Computed values

* CsCuHF5 (space group Ama2): r2SCAN meta-GGA highest vibration at Γ, without the longitudinal shift 3145 cm⁻¹
* GeBrF (space group P2₁2₁2₁, orthorhombic): r²SCAN+rVV10 highest vibration at Γ, without the longitudinal shift 457 cm⁻¹
* lithium aluminum hydride LiAlH₄ (space group I4̄, tetragonal): r2SCAN meta-GGA highest vibration at Γ, without the longitudinal shift 1898 cm⁻¹, strongest Raman line between 120 and 400 cm⁻¹ 381 cm⁻¹, scattering efficiency of the strongest Raman line between 120 and 400 cm⁻¹ 22.3 10⁻⁹ per cm and steradian, scattering efficiency of all the Raman lines between 120 and 400 cm⁻¹, longitudinal ones aside 36.6 10⁻⁹ per cm and steradian, share of the strongest Raman line between 120 and 400 cm⁻¹ in the spectrum's area 4 %; vs experiment: LiAlH4 (alpha, monoclinic, P21/c): highest zone-centre phonon 1829 cm⁻¹ (powder, 300 K, Raman spectroscopy)
* RbLa(CN₂)₂ (space group R3̄m, rhombohedral): r²SCAN+rVV10 highest vibration at Γ, without the longitudinal shift 2197 cm⁻¹
* lutetium technetium boride LuTcB₄ (space group Pmma, orthorhombic): r2SCAN meta-GGA highest vibration at Γ, without the longitudinal shift 909 cm⁻¹, lowest optical vibration -89 cm⁻¹
* SrPd₂Tl₃ intermetallic (space group P6/mmm, hexagonal): r2SCAN meta-GGA highest vibration at Γ, without the longitudinal shift 159 cm⁻¹, lowest optical vibration -35 cm⁻¹
* In₂(CH₃)₄(B₁₂H₁₂) (space group P1̄, triclinic): r²SCAN+rVV10 highest vibration at Γ, without the longitudinal shift 3164 cm⁻¹, strongest Raman line between 700 and 1400 cm⁻¹ 758 cm⁻¹, scattering efficiency of the strongest Raman line between 700 and 1400 cm⁻¹ 141.4 10⁻⁹ per cm and steradian, scattering efficiency of all the Raman lines between 700 and 1400 cm⁻¹, longitudinal ones aside 367.4 10⁻⁹ per cm and steradian, share of the strongest Raman line between 700 and 1400 cm⁻¹ in the spectrum's area 9 %
* Cs2LiScCl6 (space group Fm-3m): r²SCAN+rVV10 highest vibration at Γ, without the longitudinal shift 305 cm⁻¹, strongest Raman line between 120 and 400 cm⁻¹ 160 cm⁻¹, scattering efficiency of the strongest Raman line between 120 and 400 cm⁻¹ 128.1 10⁻⁹ per cm and steradian, scattering efficiency of all the Raman lines between 120 and 400 cm⁻¹, longitudinal ones aside 217.7 10⁻⁹ per cm and steradian, share of the strongest Raman line between 120 and 400 cm⁻¹ in the spectrum's area 58 %
* calcium arsenide CaAs₃ (space group P1̄, triclinic): r2SCAN meta-GGA highest vibration at Γ, without the longitudinal shift 257 cm⁻¹, lowest optical vibration 43 cm⁻¹, frequency of Ca in step with its own copies 155 cm⁻¹
* MoP2 (space group C2/m): r2SCAN meta-GGA highest vibration at Γ, without the longitudinal shift 467 cm⁻¹, lowest optical vibration 188 cm⁻¹, root-mean-square frequency of the vibrations 290 cm⁻¹
* magnesium rhodium hydride Mg₂RhH₆ (space group Fm3̄m, cubic): r²SCAN+rVV10 highest vibration at Γ, without the longitudinal shift 1823 cm⁻¹, lowest optical vibration -71 cm⁻¹
* RbICl₂ (space group R3̄m, rhombohedral): r²SCAN+rVV10 highest vibration at Γ, without the longitudinal shift 265 cm⁻¹, strongest Raman line between 120 and 400 cm⁻¹ 265 cm⁻¹, scattering efficiency of the strongest Raman line between 120 and 400 cm⁻¹ 736.3 10⁻⁹ per cm and steradian, scattering efficiency of all the Raman lines between 120 and 400 cm⁻¹, longitudinal ones aside 736.3 10⁻⁹ per cm and steradian, share of the strongest Raman line between 120 and 400 cm⁻¹ in the spectrum's area 34 %
* Li₄BaCu₃ intermetallic (space group P6̄2m, hexagonal): r2SCAN meta-GGA highest vibration at Γ, without the longitudinal shift 399 cm⁻¹, lowest optical vibration 39 cm⁻¹, frequency of Ba in step with its own copies 43 cm⁻¹
* KNi4As2 (space group R-3m): r2SCAN meta-GGA highest vibration at Γ, without the longitudinal shift 282 cm⁻¹, lowest optical vibration 80 cm⁻¹, frequency of K with the other atoms held 114 cm⁻¹
* CsSCN (space group Pnma, orthorhombic): r2SCAN meta-GGA highest vibration at Γ, without the longitudinal shift 2093 cm⁻¹, strongest Raman line between 120 and 400 cm⁻¹ 143 cm⁻¹, scattering efficiency of the strongest Raman line between 120 and 400 cm⁻¹ 215.7 10⁻⁹ per cm and steradian, scattering efficiency of all the Raman lines between 120 and 400 cm⁻¹, longitudinal ones aside 320.0 10⁻⁹ per cm and steradian, share of the strongest Raman line between 120 and 400 cm⁻¹ in the spectrum's area 30 %
* lithium technetium silicide Li₂TcSi₃ (space group P6₃/mmc, hexagonal): r2SCAN meta-GGA highest vibration at Γ, without the longitudinal shift 443 cm⁻¹, lowest optical vibration 45 cm⁻¹, root-mean-square frequency of the vibrations 267 cm⁻¹
* monoclinic ScOF (space group P2₁/c, monoclinic): r2SCAN meta-GGA highest vibration at Γ, without the longitudinal shift 677 cm⁻¹, strongest Raman line between 120 and 400 cm⁻¹ 359 cm⁻¹, scattering efficiency of the strongest Raman line between 120 and 400 cm⁻¹ 61.3 10⁻⁹ per cm and steradian, scattering efficiency of all the Raman lines between 120 and 400 cm⁻¹, longitudinal ones aside 172.4 10⁻⁹ per cm and steradian, share of the strongest Raman line between 120 and 400 cm⁻¹ in the spectrum's area 21 %
* Cs₄(N₃)₃Br (space group Im3̄, cubic): r2SCAN meta-GGA highest vibration at Γ, without the longitudinal shift 2092 cm⁻¹, strongest Raman line between 120 and 400 cm⁻¹ 125 cm⁻¹, scattering efficiency of the strongest Raman line between 120 and 400 cm⁻¹ 969.0 10⁻⁹ per cm and steradian, scattering efficiency of all the Raman lines between 120 and 400 cm⁻¹, longitudinal ones aside 1025.7 10⁻⁹ per cm and steradian, share of the strongest Raman line between 120 and 400 cm⁻¹ in the spectrum's area 89 %
* cubic BaCl₂ (space group Fm3̄m, cubic): r²SCAN+rVV10 highest vibration at Γ, without the longitudinal shift 170 cm⁻¹, strongest Raman line between 120 and 400 cm⁻¹ 170 cm⁻¹, scattering efficiency of the strongest Raman line between 120 and 400 cm⁻¹ 145.1 10⁻⁹ per cm and steradian, scattering efficiency of all the Raman lines between 120 and 400 cm⁻¹, longitudinal ones aside 145.1 10⁻⁹ per cm and steradian, share of the strongest Raman line between 120 and 400 cm⁻¹ in the spectrum's area 100 %
* BaVO₃F (space group Pnma, orthorhombic): r2SCAN meta-GGA highest vibration at Γ, without the longitudinal shift 950 cm⁻¹, strongest Raman line between 120 and 400 cm⁻¹ 290 cm⁻¹, scattering efficiency of the strongest Raman line between 120 and 400 cm⁻¹ 269.8 10⁻⁹ per cm and steradian, scattering efficiency of all the Raman lines between 120 and 400 cm⁻¹, longitudinal ones aside 987.6 10⁻⁹ per cm and steradian, share of the strongest Raman line between 120 and 400 cm⁻¹ in the spectrum's area 6 %
* NbIO₆ (space group R3̄, rhombohedral): r2SCAN meta-GGA highest vibration at Γ, without the longitudinal shift 909 cm⁻¹, frequency of the strongest Raman line 266 cm⁻¹, scattering efficiency of the strongest Raman line above 50 cm⁻¹ 1638.3 10⁻⁹ per cm and steradian, scattering efficiency of all the Raman lines above 50 cm⁻¹, longitudinal ones aside 3007.5 10⁻⁹ per cm and steradian, share of the strongest Raman line in the area of all above 50 cm⁻¹, longitudinal ones aside 54 %
* RbMg4PbBi2 (space group P4/mmm): r²SCAN+rVV10 highest vibration at Γ, without the longitudinal shift 247 cm⁻¹, lowest optical vibration 39 cm⁻¹, frequency of Rb in step with its own copies 64 cm⁻¹
* cesium strontium fluoride CsSrF₃ (space group I4/mcm, tetragonal): r²SCAN+rVV10 highest vibration at Γ, without the longitudinal shift 435 cm⁻¹, frequency of the strongest Raman line 63 cm⁻¹, scattering efficiency of the strongest Raman line above 50 cm⁻¹ 3.7 10⁻⁹ per cm and steradian, scattering efficiency of all the Raman lines above 50 cm⁻¹, longitudinal ones aside 11.7 10⁻⁹ per cm and steradian, share of the strongest Raman line in the area of all above 50 cm⁻¹, longitudinal ones aside 32 %
* RbSeO₂F (space group P2₁2₁2₁, orthorhombic): r2SCAN meta-GGA highest vibration at Γ, without the longitudinal shift 907 cm⁻¹, strongest Raman line between 120 and 400 cm⁻¹ 298 cm⁻¹, scattering efficiency of the strongest Raman line between 120 and 400 cm⁻¹ 29.2 10⁻⁹ per cm and steradian, scattering efficiency of all the Raman lines between 120 and 400 cm⁻¹, longitudinal ones aside 146.4 10⁻⁹ per cm and steradian, share of the strongest Raman line between 120 and 400 cm⁻¹ in the spectrum's area 4 %
* tantalum iron phosphide TaFeP (space group Pnma, orthorhombic): r2SCAN meta-GGA highest vibration at Γ, without the longitudinal shift 437 cm⁻¹, lowest optical vibration 114 cm⁻¹, root-mean-square frequency of the vibrations 286 cm⁻¹
* ZrP2O6 (space group R-3): vdW-DF3-opt2 highest vibration at Γ, without the longitudinal shift 1098 cm⁻¹, strongest Raman line between 700 and 1400 cm⁻¹ 1019 cm⁻¹
* AlTeBr (space group Pca21): r²SCAN+rVV10 highest vibration at Γ, without the longitudinal shift 412 cm⁻¹, strongest Raman line between 120 and 400 cm⁻¹ 125 cm⁻¹, scattering efficiency of the strongest Raman line between 120 and 400 cm⁻¹ 1236.1 10⁻⁹ per cm and steradian, scattering efficiency of all the Raman lines between 120 and 400 cm⁻¹, longitudinal ones aside 1312.8 10⁻⁹ per cm and steradian, share of the strongest Raman line between 120 and 400 cm⁻¹ in the spectrum's area 55 %
* lithium strontium magnesium silicide Li₂SrMg₂Si₂ (space group R3̄m, rhombohedral): r2SCAN meta-GGA highest vibration at Γ, without the longitudinal shift 417 cm⁻¹, lowest optical vibration 93 cm⁻¹, root-mean-square frequency of the vibrations 253 cm⁻¹
* strontium fluorapatite (Sr₅(PO₄)₃F): r2SCAN meta-GGA highest vibration at Γ, without the longitudinal shift 1102 cm⁻¹, strongest Raman line between 700 and 1400 cm⁻¹ 944 cm⁻¹, scattering efficiency of the strongest Raman line between 700 and 1400 cm⁻¹ 46.8 10⁻⁹ per cm and steradian, scattering efficiency of all the Raman lines between 700 and 1400 cm⁻¹, longitudinal ones aside 56.7 10⁻⁹ per cm and steradian, share of the strongest Raman line between 700 and 1400 cm⁻¹ in the spectrum's area 44 %
* BiSbF₆ (space group Pm, monoclinic): r²SCAN+rVV10 highest vibration at Γ, without the longitudinal shift 520 cm⁻¹, strongest Raman line between 120 and 400 cm⁻¹ 399 cm⁻¹, scattering efficiency of the strongest Raman line between 120 and 400 cm⁻¹ 72.7 10⁻⁹ per cm and steradian, scattering efficiency of all the Raman lines between 120 and 400 cm⁻¹, longitudinal ones aside 346.1 10⁻⁹ per cm and steradian, share of the strongest Raman line between 120 and 400 cm⁻¹ in the spectrum's area 11 %
* cesium silver gallium fluoride Cs₂AgGaF₆ (space group P6₃mc, hexagonal): r²SCAN+rVV10 highest vibration at Γ, without the longitudinal shift 546 cm⁻¹
* SnCl₂·H₂O (space group P2₁2₁2₁, orthorhombic): r²SCAN+rVV10 highest vibration at Γ, without the longitudinal shift 3676 cm⁻¹, scattering efficiency of the strongest Raman line between 120 and 400 cm⁻¹ 219.8 10⁻⁹ per cm and steradian, scattering efficiency of all the Raman lines between 120 and 400 cm⁻¹, longitudinal ones aside 1091.2 10⁻⁹ per cm and steradian, share of the strongest Raman line between 120 and 400 cm⁻¹ in the spectrum's area 9 %